Calculated properties

When rhombohedral CaLa2O2Se2 in R-3m, #166 (temperature: 300) is calculated with Boltzmann equation in PET-MAD (on a structure that the potential relaxed and DFT didn't), the direction-averaged lattice thermal conductivity at 300 K from the phonon BTE with a machine-learning interatomic potential is 6.30 W/m-K, the largest eigenvalue of the κl tensor at 300 K (MLIP + BTE) is 6.80 W/m-K, the κL along the lowest-κ direction at 300 K (MLIP, BTE) is 5.30 W/m-K, the κL anisotropy (max/min) at 300 K from the phonon BTE with an ML potential is 1.29, the average isotopically pure lattice thermal conductivity at 300 K (BTE, machine-learning potential) is 6.50 W/m-K and the average phonon linewidth as a percentage of frequency at 300 K from a BTE calculation with a machine learning potential (MLP) is 1.7 %.
When Mg2BC in P63/mmc is calculated with r2SCAN+rVV10, the magnetic moment is 0.00 Bohr magnetons per atom.
We ran r2SCAN+rVV10 on Cs2GeS3 in C2/m and found that its cell volume per atom is 33.4 Å³ per atom.
When hexagonal CsCdBr3 in P63/mmc, #194 is calculated with r2SCAN+rVV10, the cell volume per atom is 33.6 Å³ per atom. When CsCdBr3 (P63mc) is measured, the volume is 34.87 Å³/atom (293 K, diffraction).
When K2GeBr6 in Fm-3m is calculated with HSE06, the computed lowest direct bandgap is 1.63 eV.
When K2GeF6 in P63mc is calculated with r²SCAN, the high-frequency dielectric constant ε∞ is 1.99, the frequency of the lowest-lying optic mode at the zone centre is 52 cm⁻¹, the maximum phonon frequency ω_max at Γ (with NAC) is 642 cm⁻¹ and the mean polar phonon frequency is 126 cm⁻¹.
We ran r²SCAN on tetragonal NaTi2N3 in I4/mmm, #139 and found that its ΔEf is -1.48 eV per atom.
When rhombohedral TlScO2 in R-3m, #166 is calculated with r²SCAN, the ΔEf is -2.55 eV per atom.
We ran PBE on CaCu4Ga in P-6m2 and found that its signed spin polarisation of the current (majority +, minority −) is 0.0 %.
We ran r²SCAN on hexagonal KNaTe in P63mc, #186 and found that its ΔEf is -1.18 eV per atom.
We ran PBEsol on ZrNiP in Pnma and found that its signed spin polarisation of the current (majority +, minority −) is 0.0 %.
When triclinic PtRhSI5 in P-1, #2 is calculated with HSE06, the computed lowest direct bandgap is 1.21 eV.